Simulation summary

Task: estimate the GGA-PBEsol result for SnGeSi2O8 (P2/m).
Answer: formation enthalpy -2.17 eV/atom

Task: estimate the GGA-PBEsol result for Y₃CuZn₂ (P3̄m1) (lattice fixed to that of Y₃AuZn₂).
Answer: phonon-limited in-plane resistivity ρab at room temperature 75.91 μΩ-cm, phonon contribution to the c-axis resistivity at room temperature 104.6 μΩ-cm, λe-ph 0.593 and electron mean free path λ (300 K) 2.279 nm

Task: estimate the PET-OMAD-S (machine-learned potential) result for SnZrCl₆ (R3̄) (lattice fixed to that of SnZrBr₆) (remark: without LO-TO splitting).
Answer: ω_max(Γ) 314 cm⁻¹

Q: What does GGA-PBEsol give for TiCu₃ (Pmmn) (-1.5% [100] uniaxial strain) (remark: without LO-TO splitting)?
A: The ω_max(Γ) is 284 cm⁻¹.

Task: estimate the HSE result for CaAg₂Zn₂ (I4/mmm).
Answer: elastic modulus C33 83.90 GPa, elastic modulus C44 21.86 GPa, ν_VRH 0.360, longitudinal sound speed in the polycrystalline material 3.534 km/s, transverse wave speed cT in a polycrystalline solid 1.654 km/s and θD from elastic constants 201.3 K

Task: estimate the OFR2 result for Zn2SnTe2Se2 (P2).
Answer: E_mix (ref. Zn₂SnSe₄ and Zn₂SnTe₄, both P4̄2m) 16.32 meV atom⁻¹

Task: estimate the GFN1-xTB (tight binding) result for ordered GaP₀.₈As₀.₂ (I4̄).
Answer: atomic volume 22.8 Å³/atom

Q: What does vdW-DF3-opt1 give for CaNi3Al2 (P6/mmm)?
A: The elastic modulus C44 is 73.52 GPa, the ν_VRH is 0.250, the longitudinal sound speed in the polycrystalline material is 6.409 km/s, the transverse wave speed cT in a polycrystalline solid is 3.700 km/s and the θD from elastic constants is 499.1 K.

Q: What does r²SCAN give for Nb6SbAl (Pm-3) (on the lattice of Nb6WAl)?
A: The average nearest-neighbour interatomic distance is 2.619 Å and the mean bond length between the Sb site and its 12 nearest neighbours is 2.921 Å.

Q: What does HSE give for ordered MgS₀.₅Se₀.₅ (P4̄m2) (+1.2% [001] uniaxial strain)?
A: The calculated Eg^dir is 3.828 eV.

Task: estimate the r2SCAN+rVV10 result for ScNi2Al (P4/mmm).
Answer: density of states within about 0.2 eV of the Fermi energy 0.606 states/eV per atom and average electron speed at the Fermi level 4.697 10⁵ m/s

Q: What does r2SCAN+D4 give for Ca₂SF₂ (P3̄m1)?
A: The atomic volume is 17.1 Å³/atom.

Task: estimate the PET-MAD-S 1.6 (machine-learned potential) result for ordered Sn₀.₅Ge₀.₂Si₀.₃ (R3m) (3 GPa).
Answer: atomic volume 26.6 Å³/atom

Task: estimate the LDA result for AsSbOS2 (P4/nmm).
Answer: density of states within about 0.2 eV of the Fermi energy 0.040 states/eV per atom

Q: What does HSE give for Au₂ZnGeTe₄ (I4̄)?
A: The formation enthalpy is -0.21 eV/atom.

Q: What does HSE give for ordered SnS₁.₅Te₀.₅ (Pmn2₁)?
A: The calculated E_gap is 0.00 eV.

Q: What does HSE give for GaAl3As3Sb (P3m1) (-2.4% biaxial strain in the (0001) plane)?
A: The atomic volume is 23.6 Å³/atom.

Task: estimate the GGA-PBEsol result for ordered Ba₂Zn₂Si₀.₅Ge₀.₅Pb (Imm2).
Answer: calculated E_gap 0.00 eV

Q: What does SG4 give for ω-titanium (+1.2% [11̄00] uniaxial strain)?
A: The wavenumber of the lowest-lying optical phonon at the Brillouin zone centre (negative if imaginary) is 141.1 cm⁻¹.

Q: What does Stillinger-Weber (force field) give for Cd₇S₃SeTe₃ (R3m)?
A: The B0 is 49 GPa.

Task: estimate the mBEEF result for Lu2FeZnO6 (R-3).
Answer: highest spin moment of any atom 1.771 μ_B

Q: What does WC give for CdHgZnTe₃ (Imm2)?
A: The formation enthalpy is -0.30 eV/atom.

Task: estimate the EV93 result for SrZnWO5 (C2/c) (remark: doubtful).
Answer: mh* (harmonic average over directions) 3.181 m₀

Task: estimate the r2SCAN+D3(BJ) result for indium(II) selenide (C2/m) (-4.5% axial strain along [001] at fixed cross-section) (remark: doubtful: it relaxed to a cell whose proportions differ from the given one's by over 8%; without LO-TO splitting).
Answer: ω_max(Γ) 227 cm⁻¹
In experiments on unstrained InSe (gamma (layered), R3m), the highest zone-centre phonon is 227 cm⁻¹ (Raman).